PET-MAD-S 1.6 (machine-learned potential) run on Au4 Cu1 Sn3 (Pmm2) finished: GH = 13.68 GPa, Hill-averaged Young's modulus = 38.95 GPa, isotropic Poisson ratio (VRH) = 0.423, polycrystalline longitudinal sound velocity = 2.970 km/s, vt (polycrystal) = 1.083 km/s, Debye temperature ΘD from the average sound velocity = 131.7 K
PET-OMat-S (machine-learned potential) run on In1 Sc1 Zn2 (P4/mmm) finished: GH = 29.41 GPa, Hill-averaged Young's modulus = 77.28 GPa, elastic constant C11 = 107.2 GPa, elastic constant C12 = 33.88 GPa, elastic constant C13 = 64.70 GPa, elastic constant C33 = 82.32 GPa
PET-OMat-S (machine-learned potential) run on K2CaSnS4 (P2/m) finished: GH = 23.70 GPa, Hill-averaged Young's modulus = 58.71 GPa, isotropic Poisson ratio (VRH) = 0.239, polycrystalline longitudinal sound velocity = 4.853 km/s, vt (polycrystal) = 2.843 km/s, Debye temperature ΘD from the average sound velocity = 317.4 K
PET-OMAD-S (machine-learned potential) run on Mg1 O3 Ti1 (C2/m) finished: GH = 60.31 GPa, Hill-averaged Young's modulus = 154.9 GPa, isotropic Poisson ratio (VRH) = 0.284, polycrystalline longitudinal sound velocity = 7.568 km/s, vt (polycrystal) = 4.156 km/s, Debye temperature ΘD from the average sound velocity = 612.3 K [observed: Mg1 O3 Ti1 (R-3): Debye temperature 687 K (from elastic constants, from the density and sound velocities measured by Liebermann); Mg1 O3 Ti1 (ilmenite structure, R-3): longitudinal speed of sound 8.38 km/s (polycrystal), transverse speed of sound 4.49 km/s (polycrystal)]